First-principles data

Task: estimate the SevenNet-0+D3(BJ) (machine-learned potential) result for ordered Cs0.5Li0.5Te in P6_3/mmc, no. 194 (under 1.5 GPa) (remark: doubtful: it relaxed to a cell whose proportions differ from the given one's by over 8%).
Answer: lowest Γ-point phonon frequency excluding acoustic modes (imaginary reported as negative) 13.26 1/cm

Q: What does DFT (PBE) give for Li4ZrS3O in Cmc21 (+1.6% uniaxial strain along [100]) (remark: doubtful)?
A: The electron band mass is 1.80 m_0.

Q: What does DFT (PBE) give for CoRuAl2 in P4/mmm (remark: without LO-TO splitting)?
A: The top zone-centre optical mode is 376 1/cm.

Task: estimate the PBE+U result for Fe2Ba3O6 in I4/mmm, no. 139.
Answer: net spin moment 0.00 μB/atom

Q: What does PBEsol+D3 give for phosphorus (P) in Cmce, no. 64?
A: The average volume per atom is 17.0 Å3/atom.
When it is measured, the volume is 19.03 Å³/atom (293 K, diffraction).

Task: estimate the DFT (PBEsol) result for Cu5Ni in C2/m, no. 12 ((001) biaxial strain, ε = -1.5%).
Answer: d_max from Ni to its first coordination shell 2.522 angstrom and strain perpendicular to the (001) plane 1.073 %

Task: estimate the SCAN result for Ga2NAs in P3m1, no. 156 (at the lattice parameters of Ga2NP).
Answer: near-Fermi-level density of states (DOS, window half-width ≈ 0.2 eV) 0.100 states/eV per atom

Task: estimate the DFT (PBE) result for SnGe3SeTe3 in Cm (+2% biaxial strain in the (001) plane, other dimensions held).
Answer: average nearest-neighbor distance ⟨dNN⟩ 2.839 angstrom, minimum distance from Te to its nearest neighbors 2.859 angstrom and d_max from Te to its first coordination shell 3.303 angstrom

Task: estimate the PBE0 result for HgCd2SSe2 in I-4m2, no. 119.
Answer: calculated band gap 1.58 eV

Task: estimate the DFT (PBE) result for Co8NbTaTi2 in R3m, no. 160 (under 2.5 GPa).
Answer: near-Fermi-level density of states (DOS, window half-width ≈ 0.4 eV) 1.451 states/eV per atom

Task: estimate the DFT (PBEsol) result for rock-salt indium(III) nitride in Fm-3m, no. 225 (-1.6% [001] uniaxial strain).
Answer: average volume per atom 12.8 Å3/atom
Measurements on unstrained InN (P63mc) find a volume of 15.39 Å³/atom (diffraction).

Q: What does DFT (PBE) give for W2LiO4 in Fd-3m, no. 227 (under 3 GPa)?
A: The calculated band gap is 0.00 eV.

Q: What does vdW-DF-C09 give for K2PbSnIBr5 in Pmmm?
A: The electron band mass is 0.14 m_0.

Q: What does DFT (PBE) give for TiMoN in P21/c?
A: The transverse wave speed cT in a polycrystalline solid is 3.535 km s⁻¹ and the elastic Debye temperature θD is 510.8 K.

Task: estimate the PBE+SOC result for ordered Ta0.75Nb0.25Ru in I4/mmm, no. 139 (under 16 GPa).
Answer: near-Fermi-level density of states (DOS, window half-width ≈ 0.2 eV) 0.861 states/eV per atom

Task: estimate the MACE-MPA-0+D3(BJ) (machine-learned potential) result for c-boron nitride ((001) biaxial strain, ε = -0.8%).
Answer: E_strain 1.662 meV per atom and average in-plane stress (σxx + σyy)/2 (tensile > 0) -5.623 GPa